DFT results

Formula & Symmetry & System & Functional & Remark & ΔH$_f$ [eV per atom] & measured \\
\hline
ordered ZnS$_{0.5}$Se$_{0.5}$ & I-42d & - & MS0 & doubtful: it includes the strain energy of another functional's geometry & -0.75 & - \\
Ca$_2$CdZnSe$_4$ & Pmm2 & - & DFT (PBEsol) & - & -1.11 & - \\
Cs$_4$Cd$_4$P$_2$BiSb & P4mm & SL with (m, n) = (2, 2) & DFT (PBEsol) & - & -0.33 & - \\
Co$_2$Al$_2$Ga & P-3m1 & - & DFT (PBEsol) & - & -0.39 & - \\
A15 V3Pd & Pm-3n & - & revTPSS & doubtful: it includes the strain energy of another functional's geometry & -0.13 & - \\
CoRhIn4 & Pmmm & 2 + 2 superlattice & DFT (LDA) & doubtful: it includes the strain energy of another functional's geometry & -0.19 & - \\
InSb2 & P6/mmm & - & DFT (r2SCAN) & - & 0.16 & - \\
V2B3 & Cmcm & - & RPA@r²SCAN & - & -0.78 & formation enthalpy -345.18 kJ/mol, or -0.71551 eV/atom (298 K) \\
TiCuAu & P6/mmm & 2 + 2 superlattice & DFT (PBEsol) & - & -0.20 & - \\
Hf2CoPt & P21/m & - & DFT (r2SCAN) & - & -0.75 & - \\
CsRbHfF$_4$Br$_2$ & Cm & SL with (m, n) = (1, 1) & DFT (PBEsol) & - & -2.87 & - \\
V$_3$Mo$_3$Si$_2$ & R32 & SL with (m, n) = (1, 1) & hybrid DFT (HSE06) & - & -0.55 & - \\
VMoWSi3C6 & P3m1 & 1 + 1 superlattice & DFT (PBEsol) & - & 0.19 & - \\
GeSiC & I-4m2 & - & vdW-DF2 & - & 0.41 & - \\
V$_5$Pd & P4/mmm & - & DFT (r2SCAN) & - & -0.10 & - \\
Zr$_2$Si & P4/nmm & - & DFT (PBEsol) & - & -0.74 & Zr2Si (I4/mcm): formation enthalpy -210 kJ/mol (298 K) \\
KTiO$_3$ & C2/m & - & MACE-MPA-0 (machine-learned potential) & - & -2.41 & - \\
Cu$_3$Sn & I4/mmm & - & RPA@r²SCAN & - & -0.02 & Cu3Sn (phase not stated): formation enthalpy -8 kcal/mol \\
YRh & P6$_3$/mmc & - & DFT (PBEsol) & - & -0.69 & YRh (Pm-3m): formation enthalpy -152.2 kJ/mol (powder, direct synthesis calorimetry at 1473 K) \\
ordered CaMg$_{0.75}$Cd$_{0.25}$ & Im-3m & - & DFT (r2SCAN) & - & -0.15 & - \\
Zr8Cu2AsP & P422 & 1 + 1 superlattice & DFT (PBEsol) & - & -0.58 & - \\
Zr$_6$GeBi$_2$ & P-6 & - & DFT (r2SCAN) & - & -0.49 & - \\
TiAu$_5$ & Cmmm & - & BLYP & doubtful: it includes the strain energy of another functional's geometry & -0.10 & - \\
LaTaO$_4$ & P2/c & - & MACE-MPA-0 (machine-learned potential) & - & -3.43 & - \\
La$_2$PdPtGa$_2$N$_2$ & P-4m2 & SL with (m, n) = (1, 1) & PET-OMat-S (machine-learned potential) & - & -1.00 & - \\
CuSF & C2/m & - & r²SCAN+D3(BJ) & - & -0.80 & - \\
LiAu$_2$ & Fd-3m & - & DFT (PBEsol) & - & -0.31 & - \\
InTe & P63/mmc & - & optPBE-vdW & - & -0.30 & InTe (I4/mcm): formation enthalpy -17.2 kcal/mol (298 K) \\
TaNbWAl & P4mm & SL with (m, n) = (1, 1) & DFT (PBEsol) & - & -0.11 & - \\
Na$_2$SrS$_2$ & P-3m1 & - & WC & doubtful: it includes the strain energy of another functional's geometry & -1.62 & - \\
Ti$_4$GeC$_2$P & P-6m2 & - & DFT (r2SCAN) & - & -1.04 & - \\
RhPt$_2$Al$_2$ & Cmmm & - & DFT (r2SCAN) & - & -0.98 & - \\